Calculated properties

We ran LDA+U on Sr2MnO2Cl2 (space group I4/mmm, tetragonal) and found that its largest spin moment on one atom is 4.509 μB.

We ran r²SCAN on CoHgC4N4Se3S (space group P1) and found that its largest spin moment on one atom is 2.478 μB.

We ran r2SCANh on Mg2Mn2SeTe3 (space group P-4m2, tetragonal) (lattice fixed to that of Mg2Zn2SeTe3) and found that its largest spin moment on one atom is 4.494 μB.

We ran PBEsol+U on ilmenite-type nickel(II) titanate (-1.5% [0001] uniaxial strain, lateral dimensions fixed) (remark: not the ground state) and found that its largest spin moment on one atom is 1.784 μB. In experiments on unstrained NiTiO3 (R-3), the ordered moment is 2.25 μB (powder, for Ni, neutron diffraction).

We ran WC on Li3CeBi2 (space group P-3m1, trigonal) (+0.75% (10-10) biaxial strain) and found that its largest spin moment on one atom is 0.958 μB.

When SrRuTeO6 (space group P312, trigonal) (under uniaxial strain of -1.6% in the [0001] direction) is calculated with r²SCAN, the largest spin moment on one atom is 1.300 μB, the energy relative to the unstrained cell is 1.018 meV/atom and the uniaxial stress, positive in tension is -1.435 GPa.

When Cu2Br3Cl (space group Pm) is calculated with HSE06+D3(BJ), the largest spin moment on one atom is 0.600 μB.

When TiVBr6 (space group P-31m, trigonal) (lattice fixed to that of HfVBr6) is calculated with HISS, the largest spin moment on one atom is 2.590 μB.

When GdGa3O6 (space group R3, rhombohedral) (under uniaxial strain of -1.2% in the [0001] direction) is calculated with LDA+U, the largest spin moment on one atom is 6.861 μB.

When WVTe4 (space group R3m) is calculated with r²SCAN, the largest spin moment on one atom is 1.260 μB.

We ran LDA+U on GdCuO2 (space group P63/mmc, hexagonal) (-1% (0001) biaxial strain) and found that its largest spin moment on one atom is 6.853 μB.

When La2RuAlO6 (space group R-3, rhombohedral) is calculated with HSE03, the largest spin moment on one atom is 0.814 μB.